First-principles data

crystal; space group; case; theory; remark; result; measured
TaNbN2; P-6m2; +4.5% uniaxial strain along [11-20]; GGA-PBE; -; calculated E_gap 0.00 eV; -
alpha-cesium lead iodide; -; -; PW91; -; calculated Eg^dir 1.491 eV; -
GaAl3O6; R-3; R-3 order with 12% unlike pairs; MACE-MPA-0 (machine-learned potential); -; ΔEf -2.87 eV per atom; -
WReO₆; P4/mbm; -; r²SCAN; doubtful: it includes the strain energy of another functional's geometry; ΔEf -1.97 eV per atom; -
B2 nickel monoaluminide; -; -; r²SCAN; -; V/N 11.7 Å^3/atom; volume = 11.96 Å³/atom (diffraction)
B2NP; Cmm2; -; r2SCAN+D3(BJ); -; "cell length a 2.822 Å; unit cell dimension b 7.262 Å; lattice parameter c 5.021 Å; D_calc 2.150 g/cm3; mean nearest-neighbour (NN) spacing 1.557 Å"; -
Pb3Mo2O7; I4/mmm; -; r²SCAN; -; calculated E_gap 0.00 eV; -
WMoSe₂Te₂; P3m1; under 3 GPa pressure; optB88-vdW; -; V/N 22.7 Å^3/atom; -
beta-antimony telluride; -; under 0.5 GPa pressure; PBE+D3(BJ); -; "cell length a 15.06 Å; unit cell dimension b 4.221 Å; lattice parameter c 9.521 Å; D_calc 6.895 g/cm3; mean nearest-neighbour (NN) spacing 2.886 Å; minimum first-shell coordination distance d_min of Sb 2.874 Å"; Sb2Te3 (trigonal, R-3m) at ambient pressure: density = 6.505 g/cm³
ε-tricopper antimonide; -; -; GGA-PBEsol; -; "D_calc 9.022 g/cm3; mean nearest-neighbour (NN) spacing 2.593 Å; cell length a 4.198 Å; unit cell dimension b 5.383 Å; lattice parameter c 5.088 Å; Cu-site bond length averaged over the 12 nearest neighbours 2.727 Å"; a = 5.46 Å (TiCu3 type, high-temperature, on the paper's own axes)
Fe₂NiPtB₄; Pm; -; GGA-PBEsol; -; "cell length a 3.972 Å; unit cell dimension b 3.112 Å; lattice parameter c 5.438 Å; D_calc 10.10 g/cm3; mean nearest-neighbour (NN) spacing 1.971 Å; angle between the a and c axes of the conventional cell 91.02 °"; -
AlB2-type titanium diboride; P6/mmm; sheared by +2.25% between the [0001] and [1-100] axes; GGA-PBE; without LO-TO splitting; maximum zone-center phonon frequency (no LO-TO splitting) 884 cm-1; -
NiHI; P6₃/mmc; in the unit cell of VHI; GGA-PBEsol; -; magnetic moment per atom 0.00 μB per atom; -
α-germanium monosulfide; -; biaxial ε∥ = +3%, (100) plane; PBE0; -; calculated E_gap 2.72 eV; unstrained GeS (Pnma): band gap = 1.65 eV
rutile GeO2; P42/mnm; +4.5% shear strain between [100] and [001]; PBE0@PBE; -; calculated Eg^dir 4.163 eV; unstrained GeO2 (rutile, P42/mnm): optical gap = 5.35 eV (direct-allowed transition)
CoNiSi₂; Pmn2₁; -; optB88-vdW; -; V/N 12.2 Å^3/atom; -
GdYNi2P8; I4/mmm; -; PBE+U; -; highest spin magnetic moment among all atomic sites 7.000 Bohr magnetons; -
Nb₂S₅; Pmm2; -; MACE-MPA-0 (machine-learned potential); without LO-TO splitting; maximum zone-center phonon frequency (no LO-TO splitting) 370 cm-1; -
boron nitride; Fmm2; -; HSE03; -; calculated E_gap 4.42 eV; BN (h-BN, P63/mmc): band gap = 5.97 eV (approximate)
WRu; R-3m; -; GGA-PBEsol; -; ΔEf 0.15 eV per atom; -
BaSbBr; Fmmm; -; SevenNet-0 (machine-learned potential); -; ΔEf -1.36 eV per atom; -
ordered CdS₀.₆Te₀.₄; I-4m2; -; GGA-PBE; -; "cell length a 4.409 Å; lattice parameter c 30.69 Å; D_calc 5.084 g/cm3; mean nearest-neighbour (NN) spacing 2.667 Å"; -
Ge; P43212; +2.4% uniaxial strain along [110]; GGA-PBE; -; "E(ε) − E(0) 3.638 meV per atom; stress along the uniaxial loading direction (positive for tension) 2.266 GPa"; -
BaCaPb₂O₆; P4/mmm; in the unit cell of BaCaSn₂O₆; LDA; -; "mean nearest-neighbour (NN) spacing 2.165 Å; Pb-site bond length averaged over the 6 nearest neighbours 2.013 Å"; -